We ran r²SCAN+D3(BJ) on hexagonal GeO2 ((0001) plane strained biaxially by -3%) (remark: without LO-TO splitting) and found that its ω_max(Γ) is 937 cm^-1. In experiments on unstrained GeO2 (P3121), the highest zone-centre phonon is 960 cm⁻¹ (Raman).

We ran LAK on CsZnP (space group P-6m2) and found that its conduction-band effective mass is 0.24 mₑ.

When 2H-Au (uniaxially strained by -0.5% along [11-20]) is calculated with PBEsol, the volume per atom is 17.0 Å³/atom. As measured, unstrained Au (P63/mmc) has a volume of 17.77 Å³/atom (diffraction).

We ran PBEsol on yttrium indium oxide (YInO3) (space group P63cm, hexagonal) and found that its formation energy is -2.65 eV atom⁻¹.

We ran r2SCAN on Sn3Ge3S3TeSe2 (space group Cm) and found that its volume per atom is 25.7 Å³/atom.

When In3AsS2 (space group C2/m, monoclinic) is calculated with r²SCAN-L, the volume per atom is 22.7 Å³/atom.

We ran PBEsol on NbRh (space group P2/m) (remark: without LO-TO splitting) and found that its ω_max(Γ) is 214 cm^-1.

When MgMn3Se2Te2 (space group P3m1, trigonal) (at 8 GPa) is calculated with PBEsol, the theoretical energy gap is 0.00 eV.

We ran rVV10 on BiSb3S6 (space group Cm, monoclinic) and found that its volume per atom is 26.4 Å³/atom.

We ran SG4 on AgPS (space group Pnma, orthorhombic) (+2.4% biaxial strain parallel to (001), zero out-of-plane strain) and found that its DOS near E_F (about ±0.4 eV) is 0.075 states/eV per atom, its strain-induced change in total energy is 9.323 meV/atom and its ⟨σ_∥⟩ (tension positive) is 3.028 GPa.

We ran r2SCAN on perovskite LaLuO3 ((001) plane strained biaxially by +2%) and found that its longest Lu–neighbour distance in the first coordination sphere is 2.264 angstrom and its out-of-plane strain normal to (001) is -1.712 %.

When ordered Sr1.5Ca1.5Ga2As4 (space group C2, monoclinic) is calculated with PBEsol+D3, the conduction-band effective mass is 0.31 mₑ.

We ran MACE-MPA-0 (machine-learned potential) on ordered Sr0.5Ca0.5Ir2Ge2 (space group Cmmm, orthorhombic) and found that its formation energy is -0.65 eV atom⁻¹.

When Mg2S3O (space group P21, monoclinic) is calculated with r²SCAN+D3(BJ)-ATM, the hole effective mass (harmonic mean over directions) is 1.052 mₑ, the highest zone-center phonon frequency of the computed cell is 633.6 cm^-1 and the ΔH_mix relative to MgO2 (Pa-3) and MgS2 (Pa-3) is 48.84 meV/atom.

When B2NP (space group P-4m2, tetragonal) ((001) plane strained biaxially by +1.6%) is calculated with PBEsol (remark: without LO-TO splitting), the ω_max(Γ) is 892 cm^-1.

We ran r2SCAN on InGaSSe2 (space group Cc, monoclinic) and found that its formation energy is -0.72 eV atom⁻¹.